Calculated properties

## Mn2NF (P4/nmm)
r²SCAN results
net magnetic moment: 0.0 μB per atom

## Cs2RuH8 (C2/c)
r²SCAN results
volume: 15 Å³ per atom

## CaB2O4 (P21)
r²SCAN results
volume: 9 Å³ per atom
experimental value: CaB2O4 (Pccn): volume 10.35 Å³/atom (diffraction)

## CaSnO2 (P21/c), no spin
r²SCAN results
formation energy: -2.3 eV per atom

## Al2AsP (I-42d)
r²SCAN results
net magnetic moment: 0.0 μB per atom

## K4LiBi11Fe12O38 (F-43m)
r2SCAN+rVV10 results
shear modulus: 18 GPa
Young's modulus: 52 GPa

## beta-AgAlO2, (100) facet
r²SCAN results
surface energy: 1.3 J/m²

## antiperovskite Sc3PbB
r²SCAN results
net magnetic moment: 0.0 μB per atom

## CaSn3 (Pm-3m)
r²SCAN results
volume: 27 Å³ per atom
experimental value: volume 26.49 Å³/atom (diffraction)

## Ag4PtSe3 (P-3)
r2SCAN+rVV10 results
formation energy: -0.2 eV per atom

## SrCuZnF7 (P21/c)
HSE results
theoretical least direct gap: 3.63 eV
density: 4.53 g/cm³

## BaReO3 (Pnnm)
HSE results
formation energy: -2.2 eV per atom